{"compound": "Mo4AlC3", "space_group": "P63/mmc", "method": "GGA-PBEsol", "V/N [Å³ per atom]": 11.9}
{"compound": "InLiO", "space_group": "P4/mmm", "system": "+4.5% biaxial strain in the (110) plane, other dimensions held", "method": "GGA-PBEsol", "remark": "without LO-TO splitting", "highest Γ-point phonon frequency [cm^-1]": 359}
{"compound": "PaCl₄ (protactinium(IV) chloride)", "space_group": "I4₁/amd", "system": "lattice parameters set to PaBr₄ values", "method": "MACE-MPA-0 (machine-learned potential)", "lowest optical-branch frequency at the BZ center (negative for an imaginary mode) [cm^-1]": 10.23}
{"compound": "TiNbO4", "space_group": "Cmmm", "system": "+3% uniaxial strain along [001]", "method": "GGA-PBE", "unit cell dimension a [Å]": 6.632, "b lattice parameter [Å]": 6.740, "lattice constant c [Å]": 3.077, "ρ_calc [g cm⁻³]": 4.944, "mean NN distance [Å]": 2.015, "minimum first-shell distance around O [Å]": 2.010}
{"compound": "Sr₂MgReO₆", "space_group": "Fm3̄m", "method": "GGA-PBE", "V/N [Å³ per atom]": 12.6, "experiment": "Sr2MgReO6 (I4/mmm): volume = 12.30 Å³/atom (diffraction)"}
{"compound": "SnO2", "space_group": "P6422", "method": "HSE06@PBE", "calculated bandgap energy [eV]": 3.72, "experiment": "SnO2 (P42/mnm): band gap = 3.6 eV (n-type)"}
{"compound": "TiO₂ (titanium(IV) oxide)", "space_group": "Fd3̄m", "system": "-1.5% (110) biaxial strain", "method": "GGA-PBEsol", "electron effective mass m* [m_e]": 0.92, "experiment": "unstrained TiO2 (anatase, I41/amd): electron mass = 1 m_e (smallest effective mass, slightly oxygen-deficient)"}
{"compound": "LiGaAsCl", "space_group": "I2₁2₁2₁", "system": "+1% (010) biaxial strain", "method": "PET-MAD-S 1.6+D3(BJ) (machine-learned potential)", "remark": "without LO-TO splitting", "highest Γ-point phonon frequency [cm^-1]": 342}
{"compound": "HfZrTiSe₆", "space_group": "R3", "method": "DFT-LDA", "remark": "doubtful", "near-Fermi-level density of states (DOS, window half-width ≈ 0.2 eV) [states/eV per atom]": 0.184}
{"compound": "W₂Mo₂STe₇", "space_group": "Pm", "method": "rev-vdW-DF2", "remark": "doubtful", "electron effective mass m* [m_e]": 0.57}
{"compound": "TiPI", "space_group": "P3m1", "method": "r2SCAN+rVV10", "V/N [Å³ per atom]": 24.7}
{"compound": "Mg₄SSeTe₂", "space_group": "P4mm", "method": "GGA-PBE", "V/N [Å³ per atom]": 23.3}
{"compound": "MnO", "space_group": "R-3m", "system": "-1% biaxial strain in the (0001) plane", "method": "WC", "net magnetic moment μ [μB/atom]": 0.00}
{"compound": "PtCuSn2", "space_group": "P-3m1", "system": "-1.6% biaxial strain in the (0001) plane", "method": "GGA-PBEsol", "V/N [Å³ per atom]": 18.9}
{"compound": "Ba₆GaN₅", "space_group": "P6₃/mcm", "method": "GGA-PBE", "remark": "without LO-TO splitting", "highest Γ-point phonon frequency [cm^-1]": 559}
{"compound": "WMoTe₄", "space_group": "P6̄m2", "method": "WC", "remark": "doubtful", "reciprocal of the direction-averaged inverse hole effective mass [m_e]": 1.274}
{"compound": "CaCN₂ (calcium carbodiimide)", "space_group": "R3̄m", "system": "+1% biaxial strain in (0001), no Poisson relaxation", "method": "GGA-PBEsol", "lowest optical-branch frequency at the BZ center (negative for an imaginary mode) [cm^-1]": 241.9, "direction-averaged optical dielectric constant": 3.413, "static refractive index n(0) averaged over directions": 1.847}
{"compound": "ZrO2", "space_group": "P42/nmc", "system": "-1.2% uniaxial strain along [001]", "method": "MACE-MPA-0 (machine-learned potential)", "ΔE vs. the undeformed cell [meV per atom]": 1.445, "uniaxial stress (tension positive) [GPa]": -3.349}
{"compound": "CuGaO₂ (copper(I) gallium oxide)", "space_group": "R3m", "method": "GGA-PBEsol", "unit cell dimension a [Å]": 3.247, "lattice constant c [Å]": 15.60, "ρ_calc [g cm⁻³]": 5.779, "mean NN distance [Å]": 1.900, "minimum first-shell distance around Cu [Å]": 1.953, "longest Cu–neighbour distance in the first coordination sphere [Å]": 1.953, "experiment": "CuGaO2 (R-3m): density = 6.034 g/cm³ (X-ray)"}
{"compound": "RuCd₂Al", "space_group": "Pm", "method": "GGA-PBEsol", "V/N [Å³ per atom]": 18.6}
{"compound": "PtFe", "space_group": "R3̄m", "system": "shear strain of +3% between the [0001] and [11̄00] directions", "method": "GGA-PBE", "net magnetic moment μ [μB/atom]": 1.59, "experiment": "unstrained PtFe (P4/mmm): saturation moment per atom = 1.7 μB (magnetization)"}
{"compound": "Ta₂Te₃Se", "system": "sheet", "method": "HSEsol", "calculated bandgap energy [eV]": 0.00}
{"compound": "ZrTe2", "system": "sheet", "method": "GGA-PBE", "remark": "without LO-TO splitting", "highest Γ-point phonon frequency [cm^-1]": 210}
{"compound": "In₂TeS", "space_group": "R3̄m", "method": "GGA-PBEsol", "unit cell dimension a [Å]": 4.168, "lattice constant c [Å]": 20.05, "ρ_calc [g cm⁻³]": 6.430, "mean NN distance [Å]": 2.882, "minimum first-shell distance around In [Å]": 2.830, "longest In–neighbour distance in the first coordination sphere [Å]": 3.036}